Simulation summary

KCO (I4/mmm, tetragonal) was studied in DFT-LDA, where its calculated VBM–CBM gap equals 2.0 eV. Within MS0, the ordered PbS0.5Te0.5(11-20) surface (R3m, rhombohedral) (film 6.4 angstroms in thickness) is found to have a calculated VBM–CBM gap of 1.3 eV. Nb2TiSe6 (C2/m) was studied in MS-PBEl, where its calculated VBM–CBM gap equals 0.0 eV. the BaTlSb(10-10) surface (P6_3mc, hexagonal) (film 4.2 angstroms in thickness) was studied in HISS, where its calculated VBM–CBM gap equals 1.0 eV. A (010) film of Sc6Zn5Sn (about 7 Å thick ({110} on the underlying cubic axes), with Mg for the outermost Sc) was studied in GGA-PBEsol, where its calculated VBM–CBM gap equals 0.0 eV. A sheet of CaMnCl6 (C2) (1 layer) was studied in HSE, where its calculated VBM–CBM gap equals 2.7 eV. Within HISS, a (100) surface slab of YSc2Sb3 (slab thickness ca. 8 Å, Miller indices {110} referred to the underlying cubic lattice) is found to have a calculated VBM–CBM gap of 0.0 eV. MgCdZn2TeSe3 (Pm) was studied in HSE, where its calculated VBM–CBM gap equals 1.3 eV. Within HSE, the (100) surface of Mg3S2Se (Immm) (9.3 Å film) is found to have a calculated VBM–CBM gap of 2.2 eV. the AuAg4(110) surface (I4/m, tetragonal) (film 9.1 angstroms in thickness) was studied in HSE, where its calculated VBM–CBM gap equals 0.0 eV. Within HSE, SrAl2Ge2O8 (P-3, trigonal) is found to have a calculated VBM–CBM gap of 5.7 eV. Within rVV10, phosphonium bromide (P4/nmm, tetragonal) is found to have a calculated VBM–CBM gap of 3.9 eV. Within PBEsol+DMFT, Ni3Fe (P6_3/mmc, hexagonal) is found to have a calculated VBM–CBM gap of 0.0 eV. Within HSE, La3Pd2CuAl3 (P-62m, hexagonal) is found to have a calculated VBM–CBM gap of 0.0 eV. the Ti2MoGe2Si4(001) surface (C222, orthorhombic) (film 19.6 angstroms in thickness) was studied in GGA-PBEsol, where its calculated VBM–CBM gap equals 0.0 eV. The (010) surface of InAlPAs (Cm) (4.1 Å film) was studied in sX-LDA, where its calculated VBM–CBM gap equals 2.3 eV. Experimentally, PbSe0.5Te0.5 (alloy, Fm-3m) has a band gap of 0.3 eV (300 K, optical gap). Within SCAN, ordered PbSe0.5Te0.5 (I4_1/amd, tetragonal) is found to have a calculated VBM–CBM gap of 0.6 eV. The (010) surface of Mg2Cd3STe4 (Cm) (9.0 Å film) was studied in HSE, where its calculated VBM–CBM gap equals 2.7 eV. Within GGA-PBEsol, the PtAu2(11-20) surface (P-3m1, trigonal) (film 4.3 angstroms in thickness) is found to have a calculated VBM–CBM gap of 0.0 eV. In the lab, bulk Ag2SO3 (P21/c) shows an optical gap of 3.31 eV (powder, UV-vis diffuse reflectance). Within HSE12, the silver(I) sulfite(001) surface (P2_1/c, monoclinic) (film 4.7 angstroms in thickness) is found to have a calculated VBM–CBM gap of 4.0 eV. In experiments on bulk VN (NaCl type, Fm-3m), the band gap is 0 eV (a metal, no gap). the vanadium(III) nitride(110) surface (I4_1md, tetragonal) (film 6.6 angstroms in thickness) was studied in HSE, where its calculated VBM–CBM gap equals 0.9 eV. A (100) surface slab of Ta2NbAl2 (~14 Å thick, indexed on the ordered crystal's axes, outermost Al replaced by In) was studied in HSE, where its calculated VBM–CBM gap equals 0.0 eV. Within r²SCAN, VNi5As (P4/mmm, tetragonal) is found to have a calculated VBM–CBM gap of 0.0 eV. Sc2NbZn (P4/mmm, tetragonal) was studied in HSE03, where its calculated VBM–CBM gap equals 0.0 eV. the Mg4Pt5Al(110) surface (P4/mmm, tetragonal) (film 8.3 angstroms in thickness) was studied in GGA-PBEsol, where its calculated VBM–CBM gap equals 0.0 eV. Within HSE, a (10-10) film of Ta2Co3Sn (about 13 Å thick (on the ordered crystal's own axes), with Ir for the outermost Co) is found to have a calculated VBM–CBM gap of 0.0 eV. In2Al3GaP3As3 (P1, triclinic) was studied in PBE0, where its calculated VBM–CBM gap equals 2.3 eV. the Mg5Ni(101) surface (P4/mmm, tetragonal) (film 9.0 angstroms in thickness) was studied in GGA-PBEsol, where its calculated VBM–CBM gap equals 0.0 eV. Within r2SCAN+rVV10, InAl2Se3 (C2/m) is found to have a calculated VBM–CBM gap of 1.6 eV. SrInAlTe4 (P4/nbm, tetragonal) was studied in TM, where its calculated VBM–CBM gap equals 1.0 eV. Within HSE, the (100) surface of SrTeF6 (C2/m) (13.4 Å film) is found to have a calculated VBM–CBM gap of 5.7 eV. Within r2SCAN+D3(BJ)-ATM, the Rh2ZnGe(110) surface (Fm-3m, cubic) (film 8.4 angstroms in thickness) is found to have a calculated VBM–CBM gap of 0.0 eV.